Simulation summary

* orthorhombic Mg2Cu (Fddd, #70): r²SCAN volume 17.7 Å³ per atom; vs measured: volume 18.22 Å³/atom (diffraction)
* tetragonal Cu5Zn2Ge (I4/mmm, #139): r²SCAN volume 12.4 Å³ per atom
* Sc6TeO12 (R-3): HSE volume 11.3 Å³ per atom
* tetragonal AgSnSe2 (I4_1/amd, #141): r2SCAN+rVV10 volume 22.7 Å³ per atom
* CaAgGa (Pnma): r²SCAN volume 21.9 Å³ per atom
* monoclinic Sc2Ge2O7 (P2_1/m, #11): r²SCAN volume 12.0 Å³ per atom
* tetragonal Cu2CdCl4 (P-42m, #111): HSE volume 24.6 Å³ per atom
* orthorhombic ordered Cd0.2Zn0.8Se0.8S0.2 (Imm2, #44): r2SCAN+rVV10 volume 22.9 Å³ per atom
* tetragonal Ag2Au3Zn3 (P4mm, #99): r²SCAN volume 16.1 Å³ per atom
* hexagonal InAlO3 (P6_3/mmc, #194): HSE volume 10.8 Å³ per atom
* tetragonal KCo2N2 (I4/mcm, #140): DFT-LDA volume 15.8 Å³ per atom
* orthorhombic PrPdSn (Pnma, #62): r²SCAN volume 23.9 Å³ per atom; vs measured: volume 23.26 Å³/atom (diffraction)